BiGaWO6 in P31c | DD-r²SCANH with spin-orbit coupling | theoretical band gap: 3.6 eV
Te3SO12 in P-1 | r²SCAN | theoretical band gap: 1.1 eV
Li7CuGa8S16 in P-4 | HSE | theoretical band gap: 3.5 eV
WO3 in Fd-3m | HSE | theoretical band gap: 3.9 eV; vs lab value: WO3 (P21/c): band gap 2.7 eV
Rb2Zn6O7 in Pnnm | HSE | theoretical band gap: 2.6 eV
Ca2Y2O5 in R-3m | HSE | theoretical band gap: 5.5 eV
LuY2In3O9 in P63cm | HSE | theoretical band gap: 3.5 eV
Be5Se3F10 in R-3 | HSE | theoretical band gap: 3.6 eV
Zr2Se in Pnnm | r²SCAN+rVV10 | theoretical band gap: 0.0 eV
K2BaHgTe2 in P-3m1 | HSE | theoretical band gap: 1.8 eV
LiHg10MoSe4S8 in P1 | HSE | theoretical band gap: 0.0 eV
Rb2InIrTe2S2 in R-3m | r²SCAN+rVV10 | theoretical band gap: 0.5 eV
trilithium niobate in Pmn21 | HSE | theoretical band gap: 6.9 eV
fergusonite lanthanum orthoniobate in C2/c | GGA-PBEsol | theoretical band gap: 3.6 eV; vs lab value: optical gap 4.35 eV (from a fit that allows for excitons, at an unstated temperature, by diffuse reflectance, on a powder)
W3Ge in P4/nmm, without spin polarization | r²SCAN | theoretical band gap: 0.0 eV
Na2Mo6Se3S3 in P-3 | HSE | theoretical band gap: 0.3 eV
Ca3CdS4 in Pm-3m | HSE | theoretical band gap: 1.2 eV
CsThAgPo3 in Cmmm | r²SCAN+rVV10 | theoretical band gap: 1.3 eV
Ac3Ge2C12 in P-3m1 | r²SCAN+rVV10 | theoretical band gap: 0.0 eV
Zn2Be2SeS3 in Pmn21 | HSE | theoretical band gap: 4.1 eV
RbMgBi in P4/nmm | G0W0 with spin-orbit coupling | theoretical band gap: 0.8 eV
Ni4Cu2Be3Si3 in I4/mmm | r²SCAN | theoretical band gap: 0.0 eV
Ag24OS7Br8 in P-1 | DD-r²SCANH with spin-orbit coupling | theoretical band gap: 1.4 eV
arsenious sulfide in I213 | G0W0 with spin-orbit coupling | theoretical band gap: 3.7 eV; vs lab value: As2S3 (amorphous): optical gap 2.27 eV